Computed values

GeBiSbS4, sheet; optB88-vdW; calculated minimum direct band gap: 0.884 eV
ScSbSe₃ (space group P2₁/m, no. 11), biaxial ε∥ = -0.8%, (001) plane; HSE06+D3; calculated minimum direct band gap: 1.495 eV; orientationally averaged effective hole mass (harmonic average): 0.653 m₀; energy relative to the unstrained structure: 1.067 meV atom⁻¹; mean biaxial stress (tension positive): -0.772 GPa
B6P (space group R-3m); optB88-vdW; calculated minimum direct band gap: 2.659 eV
BaSr3O3 (space group Imm2), +1% biaxial strain in the (001) plane, other dimensions held; HSE06; calculated minimum direct band gap: 0.604 eV
YCsO₂ (space group P6₃/mmc, no. 194); RS-DDH; calculated minimum direct band gap: 3.428 eV; 50th-percentile optical transition energy: 11.51 eV
Ba₂Cu₂HfS₅ (space group C2/m, no. 12); DD-RSH-CAM+SOC; calculated minimum direct band gap: 1.653 eV
YLuCl₂Br₄ (space group C2, no. 5); B1WC; calculated minimum direct band gap: 5.344 eV
C₅H₉NO₆S (space group P1̄, no. 2); DD-r2SCANH; calculated minimum direct band gap: 6.904 eV
wurtzite ZnPo, biaxial ε∥ = +2%, (0001) plane; r2SCAN0; calculated minimum direct band gap: 1.308 eV; energy relative to the unstrained structure: 7.425 meV atom⁻¹; mean biaxial stress (tension positive): 1.953 GPa
Co₈P₈Te₅Se₃ (space group P1, no. 1), biaxial ε∥ = -1%, (001) plane; r²SCAN (remark: doubtful: the cell isn't fully relaxed); calculated minimum direct band gap: 0.779 eV
Be₂STe (space group I4̄2d, no. 122); SCAN0; calculated minimum direct band gap: 3.834 eV
Sr₃Al₂O₆ (space group I4/mmm, no. 139), +2.4% biaxial (100) strain at constant perpendicular cell length; HSE06; calculated minimum direct band gap: 3.812 eV [expt.: unstrained Sr3Al2O6 (Pa-3): band gap 6.3 eV]
RbAu2PSe4 (space group I222), +2.25% biaxial strain in the (001) plane, other dimensions held; DD-r2SCANH+SOC; calculated minimum direct band gap: 2.877 eV
CdZnSe₂ (space group Amm2, no. 38); HSE06 (remark: doubtful); calculated minimum direct band gap: 1.054 eV [expt.: CdZnSe2 (alloy, F-43m): band gap 2.1 eV (experimental value quoted from Adachi's 2009 compilation)]
BeMgO₂ (space group I4̄2d, no. 122); PBEsol; calculated minimum direct band gap: 4.623 eV
brannerite-type ZnV₂O₆, biaxial ε∥ = +3%, (010) plane; HSE06; calculated minimum direct band gap: 3.821 eV [expt.: unstrained ZnV2O6 (C2/m): smallest direct gap 2.6 eV (powder, diffuse reflectance)]